MACE-MPA-0 (machine-learned potential) gives TiNbZn in Imm2 (remark: doubtful: it relaxed to a cell whose proportions differ from the given one's by over 8%) a lowest ω_opt(Γ) (< 0 if imaginary) of 141.8 cm⁻¹.
r²SCAN+rVV10 predicts that CuPdRbCsCl6 in I-4m2, tetragonal has a calculated band gap Eg of 0.00 eV.
In the lab, Ti0.75Zr0.25 (alloy, α (hcp), P63/mmc) shows a band gap of 0 eV (a metal, no gap). HISS+SOC gives intermetallic Ti3Zr in P-6m2, hexagonal a calculated band gap Eg of 0.00 eV.
DFT (PBEsol) gives Ga3Al3P4Sb2 in Pmm2 (remark: doubtful) a total (electronic + ionic) dielectric constant of 13.3.
SCAN+rVV10 gives AlVO4 (aluminum vanadate) in F-43m, cubic (at 6 GPa) an average volume per atom of 19.9 Å3/atom.
hybrid DFT (HSE06) gives SnRb2F2Cl4 in C2/m, monoclinic a lowest ω_opt(Γ) (< 0 if imaginary) of -39.18 cm⁻¹.
rSCAN predicts that sodium beryllium phosphide (NaBeP) in P4/nmm, tetragonal has a direction-averaged hole mass mh (harmonic mean) of 0.379 m0.
GFN1-xTB (tight binding) gives Al5P3AsSb in R3m, rhombohedral (remark: without LO-TO splitting) a highest optical phonon frequency at Γ of 464 cm⁻¹.
DFT (PBEsol) predicts that Mg2CdO3 in P-3m1 (+0.8% biaxial strain in the (10-10) plane) has a calculated band gap Eg of 1.93 eV.
DFT (PBEsol) gives MoCo2Al3 in P4/mmm an average volume per atom of 12.5 Å3/atom.
r²SCAN+D3(BJ)-ATM+SOC gives Ga2TeS4 in C2/m, monoclinic a formation energy per atom of -0.60 eV per atom.
PET-OMat-S (machine-learned potential) predicts that rubidium sodium magnesium antimonide (RbNaMg2Sb2) in P4mm, tetragonal has an average volume per atom of 33.1 Å3/atom.
DFT (r2SCAN) gives manganese aluminum boride MAB phase (-2% uniaxial strain along [100]) a maximum distance from Mn to its first-shell neighbors of 2.174 Å and a mean transverse strain ε_trans of 0.652 %.
WC predicts that Mg2ScSn in P4/mmm (-1.2% biaxial strain in the (001) plane) (remark: without LO-TO splitting) has a highest optical phonon frequency at Γ of 290 cm⁻¹.
hybrid DFT (HSE06) gives potassium bismuth oxide (KBiO2) in C2/c, monoclinic (+3% biaxial strain in the (010) plane) a calculated lowest direct band-gap energy E_dir of 2.685 eV.
DFT (r2SCAN) predicts that yttrium gold silicide (YAu2Si2) in I4/mmm, tetragonal (+6.75% shear strain between [110] and [001]) has a lowest ω_opt(Γ) (< 0 if imaginary) of 45.91 cm⁻¹.
DFT (PBEsol) gives intermetallic Pt8Ag in I4/mmm, tetragonal (remark: without LO-TO splitting) a highest optical phonon frequency at Γ of 194 cm⁻¹.
PET-MAD-S 1.6+D3(BJ) (machine-learned potential) gives palladium lead fluoride (PdPbF6) in R-3, rhombohedral (+2% biaxial strain in the (0001) plane) an average volume per atom of 15.3 Å3/atom.
hybrid DFT (HSE06) gives intermetallic Hf3TiRh2 in P4mm, tetragonal (-0.75% biaxial strain in the (001) plane) a calculated band gap Eg of 0.00 eV.
rMS-RPBEl gives Al3AgAs2Se2 in P-4m2, tetragonal an electron effective mass m* of 0.15 m0.
rVV10 predicts that NbO2F (niobium dioxyfluoride) in Cc, monoclinic has a highest zone-center phonon frequency of the computed cell of 950.2 cm⁻¹.
When LiH (Fm-3m) is measured, the highest zone-centre phonon is 592.4 cm⁻¹. r²SCAN+D4 gives LiH (lithium hydride) in R3m, rhombohedral (remark: without LO-TO splitting) a highest optical phonon frequency at Γ of 1170 cm⁻¹.
AM05 gives BaSrNi2Si2 in Imma a DOS near EF (about ±0.4 eV) of 0.698 states/eV per atom.
DFT (PBEsol) predicts that cobalt bismuth oxide (CoBi2O6) in P-31m, trigonal (+2.4% uniaxial strain along [0001], other dimensions held) has an E_strained − E_unstrained of 1.028 meV per atom.
DFT (LDA) predicts that ScSeH in P-6m2, hexagonal has a θD from elastic constants of 569.8 K.
hybrid DFT (HSE06) predicts that PbZn3TeS3 in Pm has an average volume per atom of 24.7 Å3/atom.
DFT (PBEsol) predicts that ZrTaMo3 in Fmm2 has a calculated band gap Eg of 0.00 eV.
hybrid DFT (HSE06) gives Ge3C in R3m, rhombohedral (-2.25% uniaxial strain along [11-20]) a calculated band gap Eg of 0.00 eV.
r²SCAN+rVV10 gives Sn2GeSi7 in R3m, rhombohedral (remark: doubtful: the gap is so narrow that the bands may be inverted) an electron effective mass m* of 0.29 m0.
DFT (PBEsol) predicts that intermetallic Sc2TiMnAu8 in I4/mmm, tetragonal has an aggregate shear-wave velocity VS of 1.795 km/s and a θD from elastic constants of 233.7 K.
PBEsol+D3(BJ) gives antifluorite lithium telluride in Fm-3m, cubic (-1.5% biaxial strain in the (001) plane) an E_strained − E_unstrained of 1.735 meV per atom and an avg. in-plane stress (+ = tension) of -0.873 GPa.
PET-OMAD-S (machine-learned potential) gives ZrVAg in P4/nmm (remark: without LO-TO splitting) a highest optical phonon frequency at Γ of 266 cm⁻¹.